First-principles data

Crystal  Symmetry  Case  Theory  Remark  Result  observed
Cr₄TiHf  F4̄3m  1/1 superlattice  r2SCAN  -  formation energy 0.09 eV/atom  -
TiTaSi  P4/nbm  2/2 superlattice  HSE06  -  computed band gap 0.00 eV  -
LaNiSnGe  Cmcm  -  r2SCAN  -  density 7.496 g/cm³; mean distance to the nearest neighbour 2.642 Å; lattice constant a 4.403 Å; lattice constant b 17.67 Å; lattice constant c 4.429 Å; mean distance from Ge to its 4 nearest neighbours 2.433 Å  -
NiPt₂PdGe₂  P3m1  -  MACE-MPA-0 (machine-learned potential)  -  volume 15.3 Å³/atom  -
W₂FeMnP₄  P3̄m1  1/1 superlattice  PET-OMat-S (machine-learned potential)  -  elastic Debye temperature 459.1 K  -
joséite-B (Bi₄Te₂S)  -  -  HISS+SOC  -  computed band gap 0.00 eV  -
Cu3In  I4/mmm  -  vdW-DF-C09  doubtful: it relaxed to a cell whose proportions differ from the given one's by over 8%  density of states within about 0.4 eV of the Fermi level 0.266 states/eV per atom  -
CoFe₃  Pmmn  -  HSE06  doubtful: it relaxed to a cell whose proportions differ from the given one's by over 8%  density of states within about 0.4 eV of the Fermi level 0.415 states/eV per atom; spin polarisation near the Fermi level -45.55 %; largest spin moment on one atom 3.162 μB  -
Cu₃Cs₂RbP₂  R3̄m  -  r2SCAN  -  volume 28.3 Å³/atom  -
YLuBiO2  Cmmm  1 + 1 superlattice  mBEEF  doubtful: it includes the strain energy of another functional's geometry  formation energy -2.87 eV/atom  -
rock salt zirconium nitride  Fm3̄m  -  PBEsol  -  bulk modulus 270 GPa  bulk modulus = 216 GPa (single crystal, from measured single-crystal elastic constants)
AuAgRb₂C₄  Pmmm  1/1 superlattice  PBEsol  -  mean electron effective mass 0.34 m_e  -
Ti6SnGeN2  C2/m  2 + 2 superlattice  HSE06  -  computed band gap 0.00 eV  -
SnW₃  Pm3̄n  -  SCAN  -  volume 16.3 Å³/atom  -
B2 HfRu  Pm-3m  -  r2SCAN  -  formation energy -0.90 eV/atom  formation enthalpy = -184 kJ/mol (by calorimetry)
scandium monoselenide  P6₃/mmc  -  r2SCAN  -  volume 20.5 Å³/atom  ScSe (Fm-3m): volume = 20.09 Å³/atom (diffraction)
1T-VSeS  P3m1  1 + 1 superlattice  PBEsol+DMFT  -  largest lasting moment of a d shell in the paramagnet 0.485 μB; largest instantaneous moment of a d shell 1.877 μB; mass enhancement of the quasiparticles 1.459  -
In₂SbAs  Cm  -  LAK  -  volume 33.7 Å³/atom  -
ZnMgPN₃  Cm  1/1 superlattice  HSE06  -  mean electron effective mass 0.36 m_e  -
TaMoRu2Si2  Pmm2  1 + 1 superlattice  r2SCAN  -  formation energy -0.43 eV/atom  -
Cu₂C₂N₂SeS  Pc  2/2 superlattice  revTPSS  -  hole mass (harmonic mean over directions) 0.662 m_e  -
Cr₂LuYO₈  Pmma  2/2 superlattice  SevenNet-l3i5 (machine-learned potential)  -  shear modulus (Hill average) 43.03 GPa; Young's modulus (Hill average) 116.4 GPa; Poisson's ratio (Hill average) 0.352; longitudinal speed of sound in a polycrystal 6.054 km/s; transverse speed of sound in a polycrystal 2.891 km/s; elastic Debye temperature 408.3 K  -
Ni₃RuTaTi  R3m  -  MACE-MPA-0 (machine-learned potential)  -  elastic constant C44 77.86 GPa; highest zone-centre vibration of the computed cell 363.5 cm⁻¹; Poisson's ratio (Hill average) 0.328; longitudinal speed of sound in a polycrystal 5.583 km/s; transverse speed of sound in a polycrystal 2.825 km/s; elastic Debye temperature 396.6 K  -
Co₈Fe₂WNb  P4̄m2  2/2 superlattice  PET-OMat-S (machine-learned potential)  -  formation energy 0.01 eV/atom  -